At the MACE-MPA-0 (machine-learned potential) level, monoclinic Cd2InVO6 in C2/m (ε_[001] = -2%, uniaxial) shows a volume of 12.1 Å³ per atom.

According to PBEsol, trigonal B2NSb in P3m1 has a volume of 11.8 Å³ per atom.

At the PBEsol level, tetragonal Zr2CN in P4/mmm ((100) plane strained biaxially by +3%) shows a volume of 12.8 Å³ per atom.

According to PBE, SnSi7C8 in P3m1 (-1.5% uniaxial strain along [11-20]) has a volume of 11.1 Å³ per atom.

According to PBEsol, HfW3C2 in P63/mmc (-2% biaxial strain in the (0001) plane) has a volume of 12.9 Å³ per atom.

According to PET-OMat-S (machine-learned potential), CuAu-ordered InGaSb2 in P-4m2 (+1.6% uniaxial strain along [100]) has a volume of 33.5 Å³ per atom.

At the PET-OMAD-S (machine-learned potential) level, cubic Sc2PtPd in Fm-3m shows a volume of 17.3 Å³ per atom.

According to PBEsol, rhombohedral Ag3PO3 in R3c has a volume of 13.2 Å³ per atom.

According to r2SCAN, orthorhombic Ti2N2O in Cmc21 has a volume of 16.4 Å³ per atom.

At the PET-OMAD-S (machine-learned potential) level, GeBiTe2 in R-3m (P2/m order with 50% unlike pairs) shows a volume of 28.7 Å³ per atom.

In experiments on PtS2 (P-3m1), the volume is 18.26 Å³/atom (diffraction). At the rev-vdW-DF2 level, trigonal platinum disulphide in P-3m1 shows a volume of 18.6 Å³ per atom.

When CoSi2 (Fm-3m) is measured, the volume is 12.87 Å³/atom (diffraction). At the GFN1-xTB (tight binding) level, hexagonal cobalt disilicide in P6/mmm shows a volume of 13.3 Å³ per atom.

At the PET-MAD-S 1.6+D3(BJ) (machine-learned potential) level, hexagonal molybdenum sulfoselenide in P-6m2 shows a volume of 19.2 Å³ per atom.

At the PBE level, monoclinic RuIr2Co in C2/m ((001) plane strained biaxially by +1.6%) shows a volume of 13.8 Å³ per atom.

At the PET-OMat-S (machine-learned potential) level, tetragonal BaHfAu4Al4 in P4mm shows a volume of 20.6 Å³ per atom.

At the r2SCAN level, tetragonal thorium digermanide in I41/amd ((001) plane strained biaxially by -0.75%) shows a volume of 22.8 Å³ per atom.

According to PBEsol, orthorhombic TiOHCl in Pmm2 ((001) plane strained biaxially by +1.6%) has a volume of 12.3 Å³ per atom.

According to r²SCAN+rVV10, CdSnO2 in P4mm has a volume of 16.6 Å³ per atom.

At the PBE level, tetragonal GeSn2N4 in I-42d shows a volume of 13.9 Å³ per atom.

At the PBE level, orthorhombic MnZnTiO4 in Imma (ε_[001] = +0.75%, uniaxial) shows a volume of 11.4 Å³ per atom.

According to PBEsol, orthorhombic NbTiV2Si4 in Pmmm ((010) plane strained biaxially by +2%) has a volume of 13.9 Å³ per atom.

At the PET-MAD-S 1.6 (machine-learned potential) level, CdZn3S2Te2 in Cmm2 (P2 order) shows a volume of 25.3 Å³ per atom.

At the PBE level, tetragonal Ag3Cu3N2 in P-4m2 (ε_[110] = -1.5%, uniaxial) shows a volume of 17.0 Å³ per atom.

According to SevenNet-0 (machine-learned potential), orthorhombic MoPtNi in Imm2 (ε_[001] = -1%, uniaxial) has a volume of 13.9 Å³ per atom.

According to PET-MAD-S 1.6 (machine-learned potential), Na2H2SbCl in Pm (at 1 GPa) has a volume of 19.8 Å³ per atom.

Experimentally, SrSnO3 (Pnma) at ambient pressure has a volume of 13.07 Å³/atom (diffraction). At the PET-MAD-S 1.6+D3(BJ) (machine-learned potential) level, SrSnO3 in Pm-3m (at 10 GPa) shows a volume of 12.6 Å³ per atom.

At the rVV10 level, Ge3SiC2 in P3m1 shows a volume of 16.1 Å³ per atom.

According to PET-OMat-S+D3(BJ) (machine-learned potential), cubic MgZnIn4O8 in F-43m (P = 6 GPa) has a volume of 12.5 Å³ per atom.

At the PBE level, orthorhombic Ta2W3MoN6 in Amm2 (ε_[010] = +1.5%, uniaxial) shows a volume of 10.6 Å³ per atom.

According to WC, tetragonal MgLaYO4 in I4mm has a volume of 12.6 Å³ per atom.

According to PBEsol, Be2Os in P63/mmc has a volume of 9.5 Å³ per atom.

According to PBE, rhombohedral AlSc4N5 in R-3m ((0001) plane strained biaxially by +1%) has a volume of 11.1 Å³ per atom.